According to HSE06 (on a learned potential's structures, which DFT didn't relax again where its forces were small, with any size correction from that potential's own relaxations, and in HSE06's lattice), Ca9Y2O12 (C2/m) (ion: Cu, by: interstitial, directions: 1) has a migration barrier for interstitial Cu along the easiest path, by HSE06 of 4.48 eV. According to r²SCAN+rVV10, CuTe (P-3m1) has a density of 6.68 g/cm³, an energy above competing phases of 99 meV/atom, a cohesive energy of 3.29 eV/atom and a states at Fermi level of 0.63 per eV per atom. As measured, CuTe (Pmmn) has a cohesive energy of 578 kJ/mol, or 3 eV per atom (heats of formation). As measured, CuTe (orthorhombic, Pmmn) has a density of 7.09 g/cm³ (298 K). According to r²SCAN+rVV10, ordered Rb0.5Na0.5SrRu3As3 (P4mm) has an energy of formation of -0.63 eV/atom. At the r²SCAN level, Pt2AuAl (Pmma) shows a shear modulus of 57 GPa and a Young's modulus of 155 GPa. At the r²SCAN+rVV10 level, Ag2CdGeS4 (I-4) shows a density of 4.84 g/cm³, an energy above competing phases of -7 meV/atom and a cohesive energy of 3.43 eV/atom. Experimentally, Ag2CdGeS4 (orthorhombic) has a density of 4.827 g/cm³ (calculated from X-ray cell). At the r²SCAN level, Nb3ReAu2 (P2/m) shows a shear modulus of 48 GPa and a Young's modulus of 133 GPa. At the r²SCAN level, CsV4O10 (C2/m) (remark: the magnetic order is undecided) shows a largest atomic moment of 0.24 μB, a magnetisation of 0.00 T, a size of the spin polarisation at Fermi level of 0.00 % and a lead of parallel spins over the best other order of -1 meV per magnetic atom. At the HSE level, Ba2CaAs2 (P21/c) shows a calculated least direct gap of 2.11 eV and a calculated band gap with spin-orbit coupling of 2.09 eV. According to r²SCAN, LaCu4Al (Cmmm) has a net moment of 0.00 μB/atom. At the r²SCAN level, ordered Hg0.5Zn0.5O (R-3m) shows a density of 9.20 g/cm³, an energy above competing phases of 58 meV/atom and a cohesive energy of 2.87 eV/atom. According to r²SCAN+rVV10, a Pt2Cu(101) slab (Pnma) has a work function of 5.26 eV. At the r²SCAN+U (on a learned potential's structures, which DFT didn't relax again where its forces were small, with any size correction from that potential's own relaxations) level, Ge2MoO6 (C2/c) (remark: here with no correction for the supercell's size) shows a migration barrier for interstitial H in all three directions of 0.74 eV. According to r²SCAN, Ni2SbTe2 (P63/mmc) has a volume of 21.7 Å³/atom. Experiment gives it a volume of 20.75 Å³/atom (diffraction). At the r²SCAN level, a Rb6Cu3MnTa2Se4S8(013) slab (Fddd) shows a surface energy of 0.22 J/m2. At the r²SCAN+rVV10 level, CsZr3InBi4 (P6/mmm) shows a bulk modulus of 28 GPa. According to r²SCAN+U, MnGaSbO6 (P42nm) has a calculated least direct gap of 1.59 eV.